DFT results

Q: What does SevenNet-0+D3(BJ) (machine-learned potential) give for Mg8ZnCdO10 (magnesium zinc cadmium oxide) (C2/m)?
A: The average volume per atom is 10 Å^3/atom.

Task: estimate the GGA-PBE result for a (110) slab of Zr-Co-Bi compound ZrCoBi (F-43m) (slab thickness = 8.8 Å).
Answer: electron affinity 3.8 eV

Task: estimate the GGA-PBEsol result for CsRb3Na2O6 (cesium rubidium sodium oxide) (Pmm2).
Answer: hole eff. mass (directional harmonic avg.) 4.599 m_0

Q: What does GGA-PBEsol give for a neutral Zn vacancy (site 2 of 4) in Zn4S3Se (P3m1) (32-atom cell)?
A: The net magnetic moment of the simulation cell (spin only) is 0.001 Bohr magnetons and the maximum local spin moment is 0.000 Bohr magnetons.

Q: What does GGA-PBEsol give for O7STi3Zr (Cm) (remark: doubtful: the cell and its end members may not have kept one structure)?
A: The ΔH_mix relative to ZrTi3O8 (Cm) and ZrTi3S8 (Cm) is 105.6 meV per atom.

Q: What does GGA-PBE give for Sn substituting for In (site 2 of 2) in Sc2In2AlGaN6 (Pmm2) (1 in 4)?
A: The cell parameter a is 3.155 Å, the lattice constant b is 4.571 Å, the unit-cell parameter c is 9.515 Å, the average distance from the dopant site to its 6 nearest neighbors is 2.307 Å and the per-atom volume change ΔV/V0 is 1.067 %.

Task: estimate the GGA-PBEsol result for a nitrogen atom occupying a germanium lattice site (N_Ge) in GeSi7 (Pm) (1 of 4 replaced).
Answer: cell parameter a 6.253 Å, lattice constant b 3.782 Å, unit-cell parameter c 6.560 Å, average distance from the dopant site to its 4 nearest neighbors 1.971 Å and per-atom volume change ΔV/V0 -4.613 %

Q: What does GGA-PBE give for an arsenic atom occupying a tellurium lattice site (As_Te) (next to 2 Bi and 4 Sb) in a sheet of BiSbTe3 (8.33% As doping)?
A: The vacuum work function is 5.2 eV.

Task: estimate the GGA-PBEsol result for a neutral O vacancy (next to 2 Co, 1 Cu and 1 Ti) in CuCoTiO4 (Imma) (28-atom cell, from the pure elements).
Answer: defect formation energy 3.7 eV

When HfSe2 (P-3m1) is measured, a = 3.74, c = 6.14 Å (1T).
Q: What does PBE+D3(BJ) give for CdI2-type HfSe2?
A: The cell parameter a is 3.720 Å and the unit-cell parameter c is 6.085 Å.

Task: estimate the r²SCAN result for a neutral missing arsenic atom (v_As) (site 2 of 3) in Al2AsP (P3m1) (48-site supercell, all Δμ = 0 relative to the elemental phases).
Answer: defect formation energy 4.4 eV

Task: estimate the GGA-PBE result for CIn2O (R3m).
Answer: DOS within ~0.4 eV of EF 0.187 states/eV per atom

Task: estimate the r²SCAN result for C2Si3Sn (P321).
Answer: D_calc 4.288 g cm⁻³, mean nearest-neighbor separation 1.923 Å, cell parameter a 5.959 Å, unit-cell parameter c 5.716 Å, average bond length from Sn to its 4 closest atoms 2.454 Å and average bond length from C to its 4 closest atoms 1.938 Å

Q: What does PBEsol+D3(BJ) give for zinc blende CSi(110) surface (9.3-Å-thick slab passivated with hydrogen)?
A: The VBM depth below vacuum is 5.1 eV.

Task: estimate the GGA-PBE result for a neutral Al vacancy (site 1 of 2) in LaYAl6 (P-6m2) (48-atom cell, from the pure elements) (remark: doubtful: it includes the strain energy of another functional's geometry).
Answer: defect formation energy 1.6 eV

Q: What does LAK give for Ge3N8Si2Sn (Pm) (remark: doubtful: it includes the strain energy of another functional's geometry)?
A: The formation energy per atom is -0.4 eV/atom.

Q: What does GGA-PBEsol give for a (11-20) slab of CuCrS2 (copper chromium sulfide) (R3m) (slab thickness = 3.5 Å)?
A: The maximum local spin moment is 2.535 Bohr magnetons.

In experiments on KNi2Se2 (I4/mmm), the volume is 20.49 Å³/atom (300 K, diffraction).
Task: estimate the WC result for KNi2Se2 (potassium nickel selenide) (I4/mmm).
Answer: average volume per atom 20 Å^3/atom

Q: What does PBE0@PBE give for Mo2S3Te (Cm)?
A: The theoretical direct gap Eg,dir is 2.349 eV.

Q: What does TPSS give for antifluorite K2S(111) surface (slab thickness = 12.7 Å)?
A: The theoretical band gap Eg is 2.3 eV.

Q: What does LDA give for Ni2Zn2SbAs (P4mm)?
A: The DOS within ~0.4 eV of EF is 0.402 states/eV per atom.

Q: What does GGA-PBE give for a neutral missing selenium atom (v_Se) in a sheet of GaSe (gallium selenide) (36-atom supercell)?
A: The thickness excluding van der Waals radii is 5.083 Å, the mean outward NN displacement Δr around the defect is -0.262 Å and the largest displacement of a host atom is 0.316 Å.

Task: estimate the GGA-PBE result for the (010) surface of CdBiO2Br (P21/m) (8.4 Å film) (remark: doubtful: it includes the strain energy of another functional's geometry).
Answer: surface energy per unit area 0.5 J m⁻²

Task: estimate the vdW-DF result for rock salt NTi (Fm-3m).
Answer: DOS within ~0.2 eV of EF 0.415 states/eV per atom and average Fermi velocity 7.104 10⁵ m/s